Computed values

Mg5Ta3N8 (space group #166)
functional: a Pourbaix diagram (r2SCAN, with tabulated energies of ions and oxides)
proportion of atoms other than O and H forming aqueous or gaseous species at 0 V and pH 0: 81 %
Pilling–Bedworth ratio for the O-containing solids formed at pH 0 and 0 V: 0.8
energy above the Pourbaix hull at pH = 0 and E = 0 V: 1.70 eV atom⁻¹